formula, space group, case, functional, bulk modulus B_0 [GPa], expt.
hexagonal GdAuGe, P6₃mc, -, r²SCAN, 96, -
KB3O5, P212121, -, r2SCAN+rVV10, 34, -
NiPdF4, P-421m, -, r2SCAN+U, 109, -
tetragonal TiBeAs, P4/nmm, -, r²SCAN, 123, -
MgZr3Nb6, P4/mmm, -, r²SCAN, 108, -
tetragonal KNb₄O₅F, P4/mmm, -, PBE, 144, -
hexagonal Sc₂CrBe₃, P6₃/mmc, no spin, r²SCAN, 99, -
cubic MgTiF₆, Fm3̄m, -, PBE, 76, -
orthorhombic Fe₃As₂P₄, Pnnm, -, r²SCAN, 173, -
orthorhombic Ti₄TcSi₂B, Ima2, -, r²SCAN, 183, -
orthorhombic UOs, Pmma, -, r²SCAN, 220, -
tetragonal KInTe₂, I4/mcm, -, r2SCAN+rVV10, 22, -
C40 CrSi2, P6222, -, r²SCAN, 216, bulk modulus 172 GPa (single crystal)
orthorhombic La₃Ag₄Sn₄, Immm, -, r²SCAN, 72, -
PtRhF6, P-1, -, r²SCAN, 56, -
TaNb2O3, P4/mmm, -, r²SCAN, 268, -